{"compound": "brannerite-type magnesium metavanadate", "space_group": "C2/m, no. 12", "method": "r2SCAN+rVV10", "remark": "without LO-TO splitting", "top optical phonon [cm⁻¹]": 1042, "experiment": "highest zone-centre phonon 922 cm⁻¹ (monoclinic brannerite-type, powder, 300 K, Raman)"}
{"compound": "MnPd₂As", "space_group": "Fm3̄m, no. 225", "method": "r²SCAN", "remark": "has imaginary modes; without LO-TO splitting", "top optical phonon [cm⁻¹]": 180}
{"compound": "C₁₂H₃₆Br₂P₄Tc", "space_group": "I4̄2m, no. 121", "method": "r2SCAN+rVV10", "remark": "has imaginary modes; without LO-TO splitting", "top optical phonon [cm⁻¹]": 3163}
{"compound": "C₆H₉N₃S₃", "space_group": "P6₃/m, no. 176", "method": "r2SCAN+rVV10", "remark": "without LO-TO splitting", "top optical phonon [cm⁻¹]": 3136}
{"compound": "ZrW₂", "space_group": "Fd3̄m, no. 227", "method": "r²SCAN", "remark": "without LO-TO splitting", "top optical phonon [cm⁻¹]": 257}
{"compound": "zirconium pyrovanadate", "space_group": "Pa3̄, no. 205", "method": "r²SCAN", "remark": "without LO-TO splitting", "top optical phonon [cm⁻¹]": 1046, "experiment": "highest zone-centre phonon 1023 cm⁻¹ (powder, 295 K, Raman)"}
{"compound": "ammonium stannic chloride", "space_group": "Fm3̄m, no. 225", "method": "r2SCAN+rVV10", "remark": "has imaginary modes; without LO-TO splitting", "top optical phonon [cm⁻¹]": 3419}
{"compound": "BaAu₂(SO₄)₄", "space_group": "C2/m, no. 12", "method": "r²SCAN", "remark": "without LO-TO splitting", "top optical phonon [cm⁻¹]": 1308}
{"compound": "Sc₂Hf₂O₇", "space_group": "C2/m, no. 12", "method": "r²SCAN", "remark": "without LO-TO splitting", "top optical phonon [cm⁻¹]": 924}
{"compound": "LaAuTe₂", "space_group": "Pbcm, no. 57", "method": "r2SCAN+rVV10", "remark": "without LO-TO splitting", "top optical phonon [cm⁻¹]": 164}
{"compound": "TaSe3", "space_group": "P21/m", "method": "r2SCAN+rVV10", "remark": "without LO-TO splitting", "top optical phonon [cm⁻¹]": 290}
{"compound": "Ba₂GeSe₂S₂", "space_group": "P2₁/m, no. 11", "method": "r2SCAN+rVV10", "remark": "without LO-TO splitting", "top optical phonon [cm⁻¹]": 401}